rock-salt LaAs (space group Fm-3m) | r2SCAN+rVV10 | formation energy -1.84 eV/atom; vs expt.: formation enthalpy -73 kcal/mol (NaCl structure)
Th2B3C2 (space group Cmmm) | GGA-PBEsol | formation energy -0.49 eV/atom
BaNi2P2 (space group I4/mmm) | r2SCAN+rVV10 | formation energy -0.90 eV/atom
BiTeI (space group P3m1) | r2SCAN+D4 | formation energy -0.42 eV/atom; vs expt.: formation enthalpy -82.58 kJ/mol (298 K, EMF data of Aliev and Babanly 2008)